At the r2SCAN+rVV10 level, CuZnO2 (P-4m2) shows a DOS within ~0.2 eV of E_F of 0.376 states/eV per atom, a mean magnitude of the group velocity on the Fermi surface of 2.321 10⁵ m/s, a spin polarization near E_F of -92.01 % and a max. atomic spin moment m_s of 0.620 μB.
At the PBEsol level, LaAs3O8 (Cm) (remark: doubtful) shows a hole eff. mass (directional harmonic avg.) of 3.487 m_0.
At the r2SCAN+D3(BJ) level, BiSbS3 (Immm) (at 4 GPa) shows a lattice constant a of 4.331 Å, a lattice parameter b of 5.100 Å, a lattice parameter c of 20.55 Å, a crystal density of 6.247 g cm⁻³, a mean nearest-neighbour distance of 2.628 Å and a distance from sulfur to the closest atom in its first coordination shell of 2.550 Å.
At the PBE level, vesignieite BaH2Cu3V2O10 (C2/m) (ε_biax = -1% in the (010) plane) shows an average volume per atom of 11.9 Å3/atom. As measured, unstrained BaH2Cu3V2O10 (C2/m) has a volume of 11.64 Å³/atom (diffraction).
According to PET-OMAD-S (machine-learned potential), a nanosheet of ZnGeI6 has a softest optical mode frequency at q = 0 (negative if unstable) of 35.03 cm-1.
At the PBE+D3(BJ) level, ZrNbSe4 (P-3m1) shows a DOS within ~0.2 eV of E_F of 0.473 states/eV per atom, a Drude ħω_p (rms average over x, y and z) of 2.924 eV, a ħω_p,ab of 3.529 eV, a Drude plasma frequency for light polarized along c of 0.860 eV, a ⟨ρλ⟩ (orientational average) of 23.27 10⁻¹⁶ Ω m² and a ρλ perpendicular to the c-axis of 16.01 10⁻¹⁶ Ω m².
At the PBEsol+D3(BJ)-ATM level, HfPtSSe3 (P3m1) shows a DOS within ~0.2 eV of E_F of 0.168 states/eV per atom.
At the PBE level, beta-Zn2V2O7 (P = 6 GPa) shows a hole eff. mass (directional harmonic avg.) of 2.357 m_0.
At the TASK level, rhombohedral Sb2Se3 shows a calculated smallest direct gap of 0.299 eV. In the lab, Sb2Se3 (phase not stated) shows a smallest direct gap of 1.17 eV (polycrystal, stoichiometric).
According to SevenNet-0 (machine-learned potential), Hf6TaNbC8 (C2/m) (ε_biax = -4.5% in the (001) plane) has an average volume per atom of 11.6 Å3/atom.
At the WC+U level, rutile-type VF2 (ε_biax = +0.5% in the (001) plane) shows a max. atomic spin moment m_s of 2.475 μB.
According to PET-MAD-S 1.6 (machine-learned potential), WMoS6 (P4/mmm) has an average volume per atom of 25.4 Å3/atom.